In experiments on undoped KTa0.5Nb0.5O3 (alloy), the band gap is 3.6 eV. With WC, we obtain for the neutral K self-interstitial in K2TaNbO6 (P4/mmm, no. 123) (periodic cell with 30 atoms) a calculated largest gap near EF of 1.596 eV and a calculated E_gap (HOMO-LUMO) of 0.000 eV.
In experiments on undoped K2As2SnS6 (P-3), the band gap is 1.89 eV (powder, diffuse reflectance). With PW91, we obtain for Si substituting for As in K2As2SnS6 (P-3) (1 in 6) a calculated largest gap near EF of 0.939 eV and a calculated E_gap (HOMO-LUMO) of 0.000 eV.
With HSEsol, we obtain for a neutral Se-on-Te antisite in WMoSe3Te (P3m1) (24-atom cell) a calculated largest gap near EF of 1.288 eV and a calculated E_gap (HOMO-LUMO) of 1.288 eV.
With r2SCAN, we obtain for a neutral missing Mg atom in NaMgAs (P4/nmm, no. 129) (periodic cell with 48 atoms) a calculated largest gap near EF of 1.684 eV and a calculated E_gap (HOMO-LUMO) of 0.000 eV.
Calculations on a neutral missing Te atom (next to 3 Cd and 1 Mg) in MgCdTe2 (R3m, no. 160) (periodic cell with 28 atoms) with PBE0 yield a calculated largest gap near EF of 2.972 eV and a calculated E_gap (HOMO-LUMO) of 2.972 eV.
Experiment gives unstrained SiO2 (P42/mnm) an optical gap of 8.75 eV (single crystal, 290 K, optical absorption threshold). With WC, we obtain for rutile-type SiO2 (-3.6% biaxial strain in the (001) plane) a calculated largest gap near EF of 5.550 eV and a calculated E_gap (HOMO-LUMO) of 5.550 eV.
With PBE, we obtain for a neutral missing Sc atom in ScTaO4 (C2/c, no. 15) (periodic cell with 24 atoms) (remark: doubtful) a calculated largest gap near EF of 3.303 eV.
Calculations on Sn2GeSiO8 (Imm2, no. 44) with r2SCAN+D3(BJ) yield a calculated largest gap near EF of 2.497 eV and a calculated E_gap (HOMO-LUMO) of 2.497 eV.
With HSE03, we obtain for a neutral Cd vacancy in MgCdSSe (P3m1) (36-atom cell) a calculated largest gap near EF of 1.895 eV, a calculated E_gap (HOMO-LUMO) of 0.168 eV and a maximum spin magnetic moment on a single atom of 0.301 μB.
With r2SCAN, we obtain for WMo3Te8 (P-6m2, no. 187) a calculated largest gap near EF of 0.833 eV and a calculated E_gap (HOMO-LUMO) of 0.833 eV.
With r2SCAN, we obtain for a neutral Cu antisite on the Cr site in CuCrHfSe4 (P2/m, no. 10) (periodic cell with 28 atoms) a calculated largest gap near EF of 0.225 eV and a calculated E_gap (HOMO-LUMO) of 0.000 eV.
Calculations on Au substituting for Mg (site 2 of 2) in MgTiGeO5 (Amm2) (1 in 6) with PBE0 (remark: doubtful) yield a calculated largest gap near EF of 2.624 eV.